First-principles data

Within PET-MAD-S 1.6 (machine-learned potential), LiRhTe2 [P-3m1] is found to have a bulk modulus of 53 GPa.
Within hybrid DFT (HSE06), AlB2-type MnB2 [P6/mmm] (under +1.12% shear between [0001] and [11-20]) is found to have a density of states within about 0.4 eV of the Fermi level of 0.086 states/eV per atom, a highest zone-centre vibration of the computed cell of 925.8 cm⁻¹, an energy relative to the unstrained cell of 0.365 meV/atom and a shear stress of 1.274 GPa.
Within DFT (PBEsol), trigonal Cd5SnS4Se2 [P-3m1] is found to have a formation energy of -0.5 eV/atom.
rhombohedral lithium hafnium iodide (Li2HfI6) [R-3] was studied in PET-OMat-S+D3(BJ) (machine-learned potential), where its lowest optical phonon at the zone centre (negative if imaginary) equals 55.58 cm⁻¹.
Within DFT (PBEsol), tetragonal Zr3In2Al intermetallic [P4/mmm] is found to have a volume of 20 Å³/atom.
Within hybrid DFT (HSE06), cubic TaAlAg4 intermetallic [F-43m] is found to have a lowest optical phonon at the zone centre (negative if imaginary) of -67.84 cm⁻¹.
Within hybrid DFT (HSE06), orthorhombic RuGa2 intermetallic [Fddd] (pressurized to 4.5 GPa) is found to have a lattice constant a of 4.685 Å, a lattice constant b of 8.085 Å, a lattice constant c of 8.631 Å, a density of 9.773 g/cm³, a mean distance to the nearest neighbour of 2.540 Å and a shortest distance from Ru to its first shell of neighbours of 2.540 Å. When RuGa2 (orthorhombic TiSi2 type, Fddd) is measured, a = 8.19, c = 8.712 Å (ceramic, powder XRD, on the paper's own axes).
orthorhombic TiIr intermetallic [Cmmm] (+1.5% biaxial strain parallel to (001), zero out-of-plane strain) was studied in GAM, where its lowest optical phonon at the zone centre (negative if imaginary) equals 88.04 cm⁻¹.